Simulation summary

ordered AlP0.4Sb0.6 (C2) by PBEsol → calculated band gap 1.05 eV
NbTi3Hf2N6 (P-3m1) by PET-MAD-S 1.6 (machine-learned potential) (remark: without LO-TO splitting) → highest zone-center phonon 561 cm⁻¹
PdPt2Si (Fmmm), with the lattice vectors of Pt2PdAl by HSE06 → density of states within about 0.2 eV of the Fermi level 0.167 states/eV per atom
ZnCsSb (P63/mmc) by rVV10 (remark: doubtful: it includes the strain energy of another functional's geometry) → formation energy -0.43 eV per atom
InMn2AgTe4 (I-42m) by PBEsol → largest spin moment on one atom 4.093 μB
ZrGeO4 (Cmmm), biaxial ε∥ = +1.5%, (001) plane by r2SCAN → lattice constant a 6.621 Å, lattice constant b 6.778 Å, lattice constant c 3.033 Å, density 5.559 g/cm³, mean distance to the nearest neighbour 1.951 Å, shortest distance from Zr to its first shell of neighbours 2.064 Å
Ge2N2O (Cc) by HSE06+BSE → refractive index at 589 nm with excitons 2.112; vs expt.: Ge2N2O (phase not stated): refractive index 1.8 (film, GeO2 layer nitrided by long ammonia anneal)
SrLi2Se2 (P-3m1) by PBEsol+D3(BJ) → volume 21.6 Å³ per atom
CoB (Pnma), +1.6% biaxial strain in the (001) plane by HISS → volume 7.4 Å³ per atom; vs expt.: unstrained CoB (Pnma): volume 7.86 Å³/atom (diffraction)
W3MoRu2 (Cmmm), on the lattice of Nb3MoRu2 by MS0 → density of states within about 0.2 eV of the Fermi level 0.898 states/eV per atom
rock-salt InSb by PBEsol → volume 27.5 Å³ per atom; vs expt.: InSb (F-43m): volume 33.85 Å³/atom (diffraction)
GaBAs2 (R3m), biaxial ε∥ = +1%, (10-10) plane by r2SCAN → volume 18.4 Å³ per atom
Sn2Mo2LaC (P4/mmm) by PET-OMAD-S (machine-learned potential) → elastic constant C44 68.75 GPa, Poisson's ratio (Hill average) 0.282, longitudinal speed of sound in a polycrystal 5.108 km/s, transverse speed of sound in a polycrystal 2.815 km/s, elastic Debye temperature 350.0 K
IrV3 (Fm-3m) by LDA → volume 12.8 Å³ per atom; vs expt.: IrV3 (Pm-3n): volume 13.70 Å³/atom (diffraction)
TlLiNaSb (R3m) by PBEsol (remark: doubtful: it relaxed to a cell whose proportions differ from the given one's by over 8%) → density of states within about 0.2 eV of the Fermi level 0.234 states/eV per atom, mean Fermi velocity 4.597 10⁵ m/s, shear modulus (Hill average) 6.39 GPa, Young's modulus (Hill average) 17.15 GPa, elastic constant C11 40.93 GPa, elastic constant C12 16.74 GPa
open-framework Si (Si24) (Cmcm), applied [010]–[001] shear of +3.38% by LDA → lowest optical phonon at the zone centre (negative if imaginary) 54.26 cm⁻¹